Computed values

compound; symmetry; case; theory; remark; result; experiment
VCp2 adsorbed on hydroxylated α-Al2O3(0001), with 15.3 bridging OH per nm²; -; coverage 0.73 per nm², intact; HSE06-D3//r²SCAN+rVV10; not checked against measurements; electronic adsorption energy ΔE_ads, exothermic negative -0.89 eV; -
rutile-type iridium oxide; -; -; rev-vdW-DF2; -; cell volume per atom 10.7 Å³ per atom; volume 10.68 Å³/atom (diffraction)
clean Ru(0001) surface; -; "H2 adsorbed on a full inhibitor layer of hexafluoroacetylacetone (enol) (bound by Hhfac → C5HO2F6* + ½ H2; 2.5 per nm²), lateral cell area 1.57 nm², under 10 Pa of gas"; transition-state theory on r²SCAN+rVV10; "this method missed its lab check on layers' densities and losses; the adsorbed molecule has a nearly broken bond"; log10 of the equilibrium fractional coverage by the intact molecule at 250 °C, ignoring reactions -7.9; -
the aqueous oxidation of the Ge-Si bond of GeH(SiH3)(OH)-SiH3 (a cluster model of SiGe) by H2O2; -; 3 further explicit waters, etchant at 1 mol/L, multistep oxidation; LC-ωPBE-D3(BJ)/SMD//B3LYP-D4; this method missed its lab check; Gibbs energy ΔG of the post-reactive complex relative to the reactants at infinite separation (25 °C) -423.5 kJ mol⁻¹; -
isomerization of the cyclic adsorbate cyclo[CH(O)CHCHCHCH]* to ring-opened CHCHCHCH(CH)O* on Mo(111); -; -; harmonic transition-state theory on r²SCAN+rVV10//rev-vdW-DF2; the same calculation in rev-vdW-DF2 missed its lab check on barriers; "log10(k1/s⁻¹), forward step, T = 200 °C 4.2; log10(k1/s⁻¹), forward step, T = 300 °C 5.8; log10(k1/s⁻¹), forward step, T = 400 °C 6.9; log10(k_rev/s⁻¹) at 300 °C 2.7"; -
4H-SiC; P63mc; interstitial Ta, net spin 1 μB at charge +2 and 0 μB at charge +1; DFT (r2SCAN); "from an extrapolated curve; such barriers missed their lab check, and real ones can be far lower"; classical hole capture barrier at charge +1 from the configuration coordinate diagram 0.86 eV; -
clean Ge(001)-2×1 with +1.5% in-plane biaxial strain; -; reaction GeH4(g) → GeH3* + H* (dissociative adsorption) at the two atoms of one dimer (bare Ge and bare Ge), surface cell area 2.64 nm²; transition-state theory on rev-vdW-DF2//r²SCAN+rVV10; r2SCAN+rVV10 missed its lab check on barriers; "base-10 logarithm of the per-site rate (s⁻¹, per free site) of barrier crossing from the gas at 1 Torr and 300 °C -0.1; base-10 logarithm of the per-site rate (s⁻¹, per free site) of barrier crossing from the gas at 1 Torr and 400 °C 0.4; base-10 logarithm of the per-site rate (s⁻¹, per free site) of barrier crossing from the gas at 1 Torr and 500 °C 0.7; log10 of the rate constant in s⁻¹ from the adsorbed state at 300 °C 7.0; log10 of the rate constant in s⁻¹ from the adsorbed state at 400 °C 7.8; log10 of the rate constant in s⁻¹ from the adsorbed state at 500 °C 8.4"; -
amorphous SiO2 with 4.1 OH groups/nm²; -; "Cl atom (in C3H7ClSi; bonded to Si; accepting an H bond from O) of the adsorbed product of the step O-H* + O-Si(nPr)Cl2* → (O)2Si(nPr)Cl* + HCl (earlier: Si(nPr)Cl3 binds at O-H and loses Cl as HCl), at a coverage of 0.69/nm²"; r²SCAN on r²SCAN+rVV10 geometries; "one small patch, and a learned potential made the glass; the surface is metastable, as it has a lower form; the product may have lower forms"; "ground-state partial charge on Cl from Bader analysis -0.76 e; Q_Bader of Cl (final state, incl. core-hole charge) 0.03 e; increase in the adsorbate's Bader electron population with the core hole (an overestimate of the charge transfer) 0.13"; -